First-principles data

[DFT-HSE06] intermetallic Ag₃TiAl₄ (P4/mmm): calculated band gap = 0.00 eV
[DFT-HSE06] AgAlGeO₄ (I4̄): calculated band gap = 3.46 eV
[DFT-HSE06] GaAl₃N₄ (gallium aluminum nitride) (R3̄m), biaxial ε∥ = -1%, (0001) plane: calculated band gap = 4.63 eV [experimental value: GaAl3N4 (alloy, P63mc): band gap = 5.2 eV (film, doped, 295 K, photoluminescence)]
[WC] Sr₂CuGe (strontium copper germanide) (Amm2): calculated band gap = 0.00 eV